Computed values

crystal & symmetry & system & expt. & functional & result \\
\hline
FeB-type TiSi & Pnma & uniaxially strained by +0.8% along [010] & TiSi (Pnma): a = 6.55, b = 3.64, c = 4.99 Å (published cell of synthetic TiSi, on the paper's own axes); unstrained TiSi (yeite, FeB type, Pnma): density 4.24 g/cm³ (single crystal, calculated from EBSD cell and empirical formula) & r2SCAN meta-GGA & lattice constant a 6.488 Å; lattice constant b 3.663 Å; lattice constant c 4.986 Å; density 4.258 g/cm³; mean distance to the nearest neighbour 2.481 Å; shortest distance from Si to its first shell of neighbours 2.398 Å \\
monoclinic Mg$_2$Cd$_3$SeTe$_4$ & Cm & in the unit cell of Mg$_2$Zn$_3$SeTe$_4$ & - & mBJ & electron effective mass 0.22 electron masses \\
FeCrF5 & P-1 & - & - & PBE+U & volume 13.6 Å³ per atom \\
rock-salt CsCl & Fm$\bar{3}$m & uniaxially strained by +1% along [111] & unstrained CsCl (Pm-3m): static permittivity 7.2 (table mostly at 300 K) & DFT (PBE) & static dielectric constant 6.5 \\
tetragonal RbMnSb & P4/nmm & - & ordered moment 4.22 μB (powder, for Mn, 9.9 K, neutron diffraction) & DFT (PBEsol) & shear modulus (Hill average) 14.16 GPa; Young's modulus (Hill average) 34.81 GPa; largest spin moment on one atom 3.808 μB; Poisson's ratio (Hill average) 0.229; longitudinal speed of sound in a polycrystal 2.865 km/s \\
Al4SbPS3 & P-6m2 & at 4 GPa & - & PET-OMat-S+D3(BJ) (machine-learned potential) & volume 19.4 Å³ per atom \\
monoclinic Ge$_3$Si$_3$N$_8$ & C2 & - & - & DFT-LDA & shear modulus (Hill average) 125.4 GPa; Young's modulus (Hill average) 320.2 GPa \\
MoAl & R-3m & on the lattice of TiAl & - & DFT-LDA & calculated band gap 0.00 eV \\